Calculated properties

In5NAs4 (I-4m2)
functional: PET-OMat-S (machine-learned potential)
lowest optical phonon at the zone centre (negative if imaginary): 39.97 cm⁻¹

titanium dioxide (anatase), under uniaxial strain of +0.5% in the [110] direction
functional: GW (G₀W₀@PBEsol)
calculated band gap: 3.60 eV
experimental value: unstrained TiO2 (anatase, I41/amd): band gap 3.2 eV

TiTaNb2Co4 (Amm2)
functional: PET-MAD-S 1.6 (machine-learned potential)
volume: 13.6 Å³ per atom

Cu2SeSO8 (Amm2), -3% biaxial strain in the (001) plane
functional: PBEsol
calculated band gap: 0.00 eV

Sr3Si2P4 (C2/c)
functional: PBE0@PBE
calculated smallest direct gap: 2.521 eV

SnGe2SiO8 (Cmm2)
functional: PBE
bulk modulus: 208 GPa

cesium tellurium bromide (Fm-3m), cell parameters taken from Cs2TeI6
functional: HSE06
calculated band gap: 3.04 eV

Cu5In3O4 (Cm), biaxial ε∥ = -1%, (010) plane
functional: SevenNet-0 (machine-learned potential)
volume: 15.9 Å³ per atom

ReWS3Se (P3m1)
functional: r2SCAN
net moment: 0.14 μB per atom

CdAu3 (Pm-3m)
functional: SCAN
lowest optical phonon at the zone centre (negative if imaginary): 63.00 cm⁻¹

gallium(II) sulfide, 2D sheet
functional: PBEsol
mean in-plane Young's modulus of the sheet: 81.58 N/m

NbHfCN (P4/mmm)
functional: PBEsol
lattice constant a: 3.152 Å
lattice constant c: 4.512 Å
density: 11.02 g/cm³
mean distance to the nearest neighbour: 2.228 Å
shortest distance from N to its first shell of neighbours: 2.228 Å
longest distance from N to its first shell of neighbours: 2.256 Å

SiO2 (P6222), +1% biaxial strain in the (0001) plane
functional: PBE+D3(BJ)
energy relative to the unstrained cell: 1.066 meV/atom
mean in-plane stress, positive in tension: 1.240 GPa

rhombohedral perovskite lanthanum chromite
functional: PET-OMat-S (machine-learned potential)
volume: 12.2 Å³ per atom
experimental value: volume 11.79 Å³/atom (diffraction)

Ti3SrBa2O9 (Cmmm)
functional: MACE-MPA-0+D3(BJ) (machine-learned potential)
remark: without LO-TO splitting
top optical phonon: 754 cm⁻¹

Mg4Cd3O7 (Imm2), under uniaxial strain of -0.5% in the [010] direction
functional: LDA
volume: 13.3 Å³ per atom

lithium metatitanate (C2/c), cell parameters taken from Li2ZrO3
functional: PBE
calculated smallest direct gap: 2.203 eV

tricopper silicide (Fm-3m)
functional: PBE
energy of formation: 0.00 eV per atom
experimental value: Cu3Si (phase not stated): formation enthalpy -13.6 kJ/mol

tetragonal strontium zirconate
functional: LDA
remark: doubtful: it includes the strain energy of another functional's geometry
energy relative to the Cmcm structure: 3.15 meV/atom

BaCd2PAs (P4mm), on the lattice of BaCa2PAs
functional: PET-OMat-S+D3(BJ) (machine-learned potential)
elastic constant C44: 5.23 GPa
Poisson's ratio (Hill average): 0.312
longitudinal speed of sound in a polycrystal: 2.309 km/s
transverse speed of sound in a polycrystal: 1.206 km/s
elastic Debye temperature: 122.5 K

lead zirconate (P4mm), cell parameters taken from PbTiO3
functional: PBEsol
hole mass (harmonic mean over directions): 0.417 m_e

gallium bismuthide (Pm-3m)
functional: LDA
lattice constant a: 3.623 Å
density: 9.730 g/cm³
mean distance to the nearest neighbour: 3.138 Å
shortest distance from Bi to another atom: 3.138 Å

SnGe5 (P3m1)
functional: TPSS
volume: 25.7 Å³ per atom

In2Ni3Ag (P-6m2)
functional: PBEsol
calculated band gap: 0.00 eV

spinel iron chromium sulfide, biaxial ε∥ = -1.5%, (001) plane
functional: PET-OMat-S (machine-learned potential)
remark: not the ground state
energy relative to the unstrained cell: 3.008 meV/atom
mean in-plane stress, positive in tension: -1.840 GPa

titanium monosilicide (Pm-3m), at 1.5 gigapascals
functional: MACE-MPA-0 (machine-learned potential)
volume: 15.1 Å³ per atom

Fe3Os9B5 (Amm2)
functional: PBE
net moment: 0.10 μB per atom

Si3C2Ge (I-4m2), -1.5% biaxial strain in the (001) plane
functional: PET-OMAD-S (machine-learned potential)
energy relative to the unstrained cell: 4.028 meV/atom
mean in-plane stress, positive in tension: -3.342 GPa

rock-salt GaN (Fm-3m), -0.8% uniaxial strain along [111]
functional: LDA
energy relative to the unstrained cell: 0.963 meV/atom
uniaxial stress, positive in tension: -4.228 GPa

γ-silicon nitride (Fd-3m), biaxial ε∥ = -1%, (001) plane
functional: PBE
volume: 8.3 Å³ per atom
experimental value: unstrained Si3N4 (P63/m): volume 10.39 Å³/atom (150 K, diffraction)

boron antimonide (F-43m)
functional: r2SCAN
mean electronic relative permittivity: 10.82
long-wavelength refractive index (mean over directions): 3.289
birefringence (extraordinary less ordinary index): 0.000

HfZrO4 (Pc)
functional: GW (G₀W₀@PBE)
calculated smallest direct gap: 5.420 eV